Computed values

Compound & Space group & System & Functional & Remark & Result & experiment \\
\hline
Pb2Sn2SeS3 & Cmmm & -0.5% uniaxial strain along [001] & r²SCAN+rVV10+SOC & - & volume 26 Å³/atom & - \\
AlNiPdHf & P6$_3$mc, hexagonal & - & DFT (PBEsol) & - & volume 15 Å³/atom & - \\
Ni$_8$Pd$_2$CoMn & P$\bar{1}$, triclinic & (001) biaxial strain, ε = +1.6% & DFT (PBEsol) & doubtful & density of states within about 0.4 eV of the Fermi level 1.358 states/eV per atom & - \\
Cu$_4$Sc$_3$ & I4/mmm, tetragonal & (001) biaxial strain, ε = +1.6% & r²SCAN+rVV10 & - & density of states within about 0.2 eV of the Fermi level 0.483 states/eV per atom; spin polarisation near the Fermi level 26.69 %; largest spin moment on one atom 0.321 μB & - \\
TiMn$_2$NiO$_6$ & R3, rhombohedral & - & optB88-vdW & - & largest spin moment on one atom 3.906 μB & - \\
HfK$_2$HF$_5$ & Amm2, orthorhombic & - & r2SCAN meta-GGA & - & volume 13 Å³/atom & - \\
ordered Ga$_{0.6}$Al$_{0.4}$As & I$\bar{4}$m2, tetragonal & - & DFT (PBEsol) & - & hole mass (harmonic mean over directions) 0.139 m_e & - \\
Ag$_7$Ge & Fm$\bar{3}$m, cubic & - & r2SCAN meta-GGA & - & energy of formation 0.1 eV/atom & - \\
CuNCO & Cm, monoclinic & uniaxially strained by +3.6% along [010], zero transverse strain & HSE06 hybrid DFT & - & calculated band gap 4.0 eV & - \\
KAuC2N2 & R-3m & - & DFT (PBEsol) & - & lowest optical phonon at the zone centre (negative if imaginary) 55.45 cm⁻¹; mean electronic relative permittivity 2.635; long-wavelength refractive index (mean over directions) 1.623; birefringence (extraordinary less ordinary index) 0.253 & KAuC2N2 (R-3): refractive index = 1.6943 (at 589 nm, greatest principal value) \\
ordered CdSe$_{0.375}$Te$_{0.625}$ & P3m1, trigonal & - & WC & doubtful: it includes the strain energy of another functional's geometry & energy of formation -0.3 eV/atom & - \\
Ag$_5$Pt & C2/m, monoclinic & - & optPBE-vdW & - & density of states within about 0.2 eV of the Fermi level 0.346 states/eV per atom & - \\
CaPb$_2$B$_6$O$_{12}$ & R$\bar{3}$, rhombohedral & (0001) biaxial strain, ε = -2.25% & rev-vdW-DF2 & - & hole mass (harmonic mean over directions) 1.618 m_e; energy relative to the unstrained cell 7.739 meV/atom; mean in-plane stress, positive in tension -4.532 GPa & - \\
1T-germanium disulphide & P$\bar{3}$m1, trigonal & - & r2SCAN meta-GGA & doubtful: it includes the strain energy of another functional's geometry & energy of formation -0.3 eV/atom & GeS2 (P21/c): formation enthalpy = -125 kJ/mol (at 298 K, by fluorine bomb calorimetry) \\
Ni$_2$AgIO$_6$ & R3, rhombohedral & - & r2SCAN meta-GGA & not the ground state & volume 12 Å³/atom & - \\
LiH3N3C3O3Cl & R3m & - & r2SCAN meta-GGA & - & volume 11 Å³/atom & volume = 11.57 Å³/atom (298 K, diffraction) \\
orthorhombic SnTi$_3$ & - & +2.25% [100]/[010] shear strain & r2SCAN meta-GGA & - & mean distance to the nearest neighbour 2.816 Å; shortest distance from Sn to its first shell of neighbours 2.861 Å; longest distance from Sn to its first shell of neighbours 3.084 Å & - \\
Bi$_2$OS$_2$ & P4/nmm, tetragonal & (001) biaxial strain, ε = -0.75% & HSE06+D3 & - & strain normal to the (001) plane 0.574 % & - \\
Ni$_5$Fe$_2$Cr & I4/mmm, tetragonal & (001) biaxial strain, ε = -2% & DFT (PBEsol) & doubtful & lattice constant a 4.826 Å; lattice constant c 7.228 Å; density 9.017 g/cm³; mean distance to the nearest neighbour 2.413 Å; shortest distance from Fe to its first shell of neighbours 2.413 Å; longest distance from Fe to its first shell of neighbours 2.485 Å & - \\
Cu3Au-type Cu$_3$Pd & - & uniaxially strained by +1.5% along [110], zero transverse strain & OFR2 & - & energy relative to the unstrained cell 2.091 meV/atom; uniaxial stress, positive in tension 3.829 GPa & - \\
Al$_2$GaP$_3$ & P3m1, trigonal & uniaxially strained by +1.6% along [0001], zero transverse strain & r2SCAN meta-GGA & without LO-TO splitting & top optical phonon 440 cm-1 & - \\
Ru$_3$WNb$_2$Ti$_2$ & I4mm, tetragonal & - & r2SCAN meta-GGA & - & density of states within about 0.4 eV of the Fermi level 0.528 states/eV per atom; energy relative to the P4mm order with 17% unlike pairs -20.15 meV/atom & - \\
GaIn$_2$SbAs$_4$ & I$\bar{4}$2m, tetragonal & lattice fixed to that of In$_2$GaAlAs$_4$ & TM & - & density of states within about 0.2 eV of the Fermi level 0.262 states/eV per atom & - \\
HgZnCdMgS$_4$ & Pmm2, orthorhombic & - & r2SCAN meta-GGA & - & transverse speed of sound in a polycrystal 2.075 km/s; elastic Debye temperature 243.4 K & - \\
Co$_2$VTa & P2$_1$/m, monoclinic & - & MACE-MPA-0 (machine-learned potential) & without LO-TO splitting & top optical phonon 210 cm-1 & - \\
Mg4SnTe5 & Imm2 & - & r2SCAN meta-GGA & - & mean electron mass 0.70 m_e & - \\
Ni$_3$Pt$_2$CoSi$_6$ & P4mm, tetragonal & - & MACE-MPA-0 (machine-learned potential) & - & energy of formation -0.5 eV/atom & - \\
In2AlAs3 & P-3m1 & - & DFT (PBEsol) & - & energy of formation -0.1 eV/atom & - \\
Cd$_5$MgSe$_6$ & C222, orthorhombic & - & HSE06 hybrid DFT & - & calculated smallest direct gap 1.818 eV; hole mass (harmonic mean over directions) 0.313 m_e & - \\
PSnF$_7$ & P$\bar{1}$, triclinic & - & optPBE-vdW & - & energy of formation -2.6 eV/atom & - \\
L10 platinum manganese & - & - & DFT (PBEsol) & - & volume 14 Å³/atom & volume = 13.79 Å³/atom (diffraction) \\
Ba3SiO & Pm-3m & - & r2SCAN meta-GGA & - & longitudinal speed of sound in a polycrystal 4.033 km/s; transverse speed of sound in a polycrystal 2.366 km/s; elastic Debye temperature 249.2 K & - \\